Computed values

## tetragonal B3As2Sb (No. 119)
DFT (PBEsol) results
cell volume per atom: 15.0 Å³ per atom

## cubic ZnAgPd2 (No. 225), pressure: 8 GPa
HISS results
cell volume per atom: 14.5 Å³ per atom

## orthorhombic Zn2HgSSe2 (No. 44)
hybrid DFT (HSE06) results
cell volume per atom: 24.0 Å³ per atom

## InSb, uniaxially strained by +1.2% along [110]
DFT (r2SCAN) results
cell volume per atom: 35.4 Å³ per atom
observed: unstrained InSb (F-43m): volume = 34.12 Å³/atom (diffraction)

## anti-NiAs-type NbN
BEEF-vdW results
cell volume per atom: 10.8 Å³ per atom
observed: volume = 10.55 Å³/atom (diffraction)

## 1T-PtS2
r²SCAN+D3(BJ) results
cell volume per atom: 18.5 Å³ per atom
observed: volume = 18.26 Å³/atom (diffraction)

## monoclinic Rb2HOCl (No. 11)
r²SCAN+D3(BJ)-ATM results
cell volume per atom: 23.7 Å³ per atom

## Mg2CdCuS4 (R3m)
PET-MAD-S 1.6 (machine-learned potential) results
cell volume per atom: 17.6 Å³ per atom

## Ta3ZrN4 (P-6m2)
rev-vdW-DF2 results
cell volume per atom: 11.1 Å³ per atom

## rhombohedral ordered AlAs0.6P0.4 (No. 160)
DFT (PBEsol) results
cell volume per atom: 21.9 Å³ per atom

## TaN (Pm-3m)
DFT (LDA) results
cell volume per atom: 12.2 Å³ per atom
observed: TaN (P6/mmm): volume = 11.28 Å³/atom (diffraction)

## orthorhombic TiSiO4 (No. 65)
SevenNet-l3i5 (machine-learned potential) results
cell volume per atom: 9.3 Å³ per atom